{"compound": "tetragonal CoCu₂Sr₂O₂S₂(100) slab", "space_group": "I4/mmm", "system": "5.7-Å-thick slab", "method": "DFT-HSE06", "remark": "doubtful", "computed VBM–CBM gap [eV]": 1.02}
{"compound": "orthorhombic intermetallic Rh₃In(100) slab", "space_group": "Pmmn", "system": "6.8-Å-thick slab", "method": "DFT-HSE06", "computed VBM–CBM gap [eV]": 0.00}
{"compound": "wolframite TaInO₄", "space_group": "P2/c", "method": "evGW0@r²SCAN", "computed VBM–CBM gap [eV]": 5.62}
{"compound": "cubic diamond (C)", "experiment": "band gap 5.5 eV (diamond)", "method": "DFT-HSE06", "computed VBM–CBM gap [eV]": 5.37}
{"compound": "monoclinic InGa₂P₃ (indium gallium phosphide)", "space_group": "C2/m", "system": "(100) facet, 11.9-Å-thick slab", "method": "MS-B86bl", "computed VBM–CBM gap [eV]": 0.74}
{"compound": "trigonal InAl₃As₄ (indium aluminum arsenide)", "space_group": "P3m1", "system": "(112̄0) facet, 8.2-Å-thick slab", "method": "DFT-HSE06", "computed VBM–CBM gap [eV]": 2.31}
{"compound": "RbAgS3", "system": "(001) film, about 10 Å thick (on the ordered crystal's own axes)", "method": "DFT-HSE06", "computed VBM–CBM gap [eV]": 2.33}
{"compound": "CaCo₂P₂ (calcium cobalt phosphide)", "system": "(100)-oriented film, roughly 8 angstroms thick, using the ordered phase's crystallographic axes, outermost calcium atoms replaced by strontium", "method": "PBEsol+DMFT", "computed VBM–CBM gap [eV]": 0.00}
{"compound": "monoclinic TlInF₃ (thallium indium fluoride)", "space_group": "C2/m", "system": "(010) facet, 6.5-Å-thick slab", "method": "DFT-HSE06", "computed VBM–CBM gap [eV]": 2.74}
{"compound": "orthorhombic Hg₄CdSeTe₄(010) slab", "space_group": "Imm2", "system": "4.6-Å-thick slab", "method": "HISS", "computed VBM–CBM gap [eV]": 1.96}
{"compound": "Rb₂TeO₂F₄", "system": "(110)-oriented film, film thickness ca. 10 Å, Miller–Bravais indices {10-10} in the hexagonal parent, K substitution at the outermost Rb positions", "method": "HISS", "computed VBM–CBM gap [eV]": 6.09}
{"compound": "monoclinic Hg₈S₆TeSe", "space_group": "Pm", "method": "DFT-HSE06", "computed VBM–CBM gap [eV]": 0.24}